1. RbZnGa2As3 (space group Immm): r2SCAN+rVV10 density 4.67 g/cm³, cohesive energy 2.91 eV/atom, states at Fermi level 0.123 per eV per atom
2. HfTi2O6 (space group C2/m): r2SCANh theoretical least direct gap 3.80 eV, density 6.71 g/cm³, energy above competing phases 224 meV/atom
3. lanthanum hafnate pyrochlore: r2SCANh theoretical band gap 5.74 eV; vs experiment: La2Hf2O7 (pyrochlore, Fd-3m): optical gap = 5.55 eV (film, indirect, annealed at 950 C, transmittance Tauc plot)
4. LiAl(SO4)2 (lithium aluminum sulfate) (space group P1): r2SCAN meta-GGA density 2.81 g/cm³, energy above competing phases 23 meV/atom, cohesive energy 4.82 eV/atom
5. NaFe2O3 (space group P21): r2SCAN+U (remark: the magnetic order is undecided) largest atomic moment 3.90 μB, magnetisation 0.18 T, lead of parallel spins over the best other order -50.2 meV per magnetic atom
6. Sr2CuF6 (space group P21): r2SCAN meta-GGA volume 15.1 Å³ per atom; vs experiment: Sr2CuF6 (Cmce): volume = 14.88 Å³/atom (diffraction)
7. CsCaThF7 (space group Amm2): HSE06 hybrid DFT formation energy -3.94 eV per atom
8. Ca2H(BH4)3 (space group I-4m2): HSE06 hybrid DFT theoretical band gap 4.32 eV
9. Hf3Rh4 (space group R-3): r2SCAN meta-GGA formation energy -0.94 eV per atom
10. monoclinic molybdenum dioxide: r2SCAN+rVV10 density 6.51 g/cm³, cohesive energy 6.06 eV/atom, states at Fermi level 0.158 per eV per atom; vs experiment: density = 6.34 g/cm³ (monoclinic), cohesive energy = 6.03 eV per atom (heats of formation)
11. TiNiGe (space group P63mc): r2SCAN meta-GGA volume 14.5 Å³ per atom
12. KZnP (space group P213): HSEsol theoretical band gap 1.93 eV
13. SBr4 (sulfur tetrabromide) (space group I-43m): HSE06 hybrid DFT theoretical least direct gap 2.55 eV
14. LuCu6O8Cl (space group Fm-3m): r2SCAN meta-GGA mean binding energy of Li in the voids 2.24 eV per atom, swelling on filling with Li 5.8 %, mean voltage on filling with Li 2.24 V, Li atoms taken up per formula unit 1, energy above rivals once filled with Li 37 meV per atom
15. TlSnSbSe3 (space group P63): r2SCAN+rVV10 Debye mean of the sound speeds 1.40 km/s, highest sound speed in any direction 2.71 km/s, lowest sound speed in any direction 1.13 km/s, acoustic impedance of a polycrystal 15.5 MRayl, least lattice thermal conductivity at 300 K by Cahill's model 0.28 W/(m K)
16. BaCu2ZrSe4 (space group Pma2): HSEsol formation energy -1.24 eV per atom